First-principles data

HSE06 run on LaPrCl6 (P-6), +2.4% biaxial strain in the (0001) plane, other dimensions held finished: theoretical energy gap = 4.40 eV
r2SCAN+D3(BJ) run on 6H-SiC (P63mc), +3% uniaxial strain along [0001] (remark: doubtful: the k-points may have missed a band edge, or a crossing of bands) finished: average electron effective mass = 0.64 m_0 [experimental value: unstrained SiC (6H, P63mc): electron mass 0.61 m_e]
r2SCAN+rVV10 run on Ti₂CO₂ (I4/mmm) finished: theoretical energy gap = 0.00 eV
PBE+D3(BJ)-ATM run on AlN (F-43m), -2% biaxial strain in the (111) plane (remark: without LO-TO splitting) finished: highest optical phonon frequency at Γ = 688 cm-1 [experimental value: AlN (F-43m): highest zone-centre phonon 646 cm⁻¹ (film, infrared spectroscopic ellipsometry)]
rev-vdW-DF2 run on Sn₂CuSbBr₈ (P4mm) finished: formation energy from the elements = -0.63 eV atom⁻¹
PBEsol run on AlGa₂P₃ (P3m1) finished: lowest Γ-point phonon frequency excluding acoustic modes (imaginary reported as negative) = 70.53 cm-1
MACE-MPA-0 (machine-learned potential) run on In₃Cu (P6₃/mmc) finished: ΔE relative to C2/m = 68.28 meV per atom
HSE06@PBE run on tungsten disulfide (P6₃/mmc), +1.5% shear strain between [11-20] and [0001] finished: theoretical energy gap = 1.33 eV [experimental value: unstrained WS2 (2H, P63/mmc): band gap 1.3 eV (bulk)]
PBE run on Al₂InSb₃ (P3m1) finished: density ρ = 4.590 g/cc, mean nearest-neighbour distance = 2.721 angstrom, cell parameter a = 4.498 angstrom, unit-cell edge length c = 11.03 angstrom, average of the 4 shortest interatomic distances from the Sb site = 2.757 angstrom
PBE+U run on NaCrO2 (C2/m) finished: magnetization M = 0.00 μB per atom
RPBE run on CdSiCS (P3m1) finished: harmonic average of the effective mass of holes over crystal directions = 0.408 m_0
PBEsol run on Nb₅C₆ (P6₃/mcm) finished: near-Fermi-level density of states (DOS, window half-width ≈ 0.4 eV) = 0.343 states/eV per atom
SevenNet-l3i5 (machine-learned potential) run on Sn₂CGe (R3m) finished: C11 = 136.3 GPa, C12 = 64.51 GPa, C13 = 16.96 GPa, C33 = 40.75 GPa, C44 = -3.71 GPa
PBE+D3 run on mercury(II) phosphide (Pn3̄m) finished: V/N = 24.9 Å³ per atom
PBEsol run on ordered PtCoGe₀.₅Si₁.₅ (Pm), +1.2% biaxial strain in the (001) plane finished: cell parameter a = 5.353 angstrom, cell length b = 3.488 angstrom, unit-cell edge length c = 5.856 angstrom, density ρ = 10.10 g/cc, mean nearest-neighbour distance = 2.354 angstrom, shortest Co–X distance (X in the first shell) = 2.325 angstrom
PBEsol run on pyrochlore lanthanum dititanate (Fd3̄m) finished: V/N = 12.7 Å³ per atom [experimental value: La2Ti2O7 (P21): volume 12.65 Å³/atom (diffraction)]
PBE run on ordered Cd₀.₅Zn₀.₅Te (P3m1) finished: C33 = 75.07 GPa, C44 = 13.75 GPa, Hill-averaged Poisson ratio = 0.324, polycrystalline P-wave velocity = 3.288 km s⁻¹, polycrystalline shear wave velocity = 1.678 km s⁻¹, θD from the mean sound velocity = 174.0 K
PBE run on indium antimonide-I finished: V/N = 36.5 Å³ per atom [experimental value: volume 33.85 Å³/atom (diffraction)]
rVV10 run on hexagonal GST-147 (P3̄m1), +2% biaxial strain in the (0001) plane finished: V/N = 33.7 Å³ per atom
r2SCAN run on WMoTe4, sheet, -0.8% biaxial strain in its plane finished: electron affinity (EA) = 3.73 eV
PBE+U run on NiLi₂OF₂ (P4/nmm) finished: magnetization M = 0.00 μB per atom
MACE-MPA-0 (machine-learned potential) run on octalithium plumbate (R3̄), -1% biaxial strain in the (11-20) plane finished: strain energy Es = 0.933 meV per atom, average in-plane stress (tensile positive) = -1.591 GPa
SevenNet-0 (machine-learned potential) run on C11b niobium disilicide finished: V/N = 15.0 Å³ per atom [experimental value: NbSi2 (P6222): volume 14.60 Å³/atom (diffraction)]
SevenNet-l3i5 (machine-learned potential) run on CsCl-type MnV finished: compression modulus = 234 GPa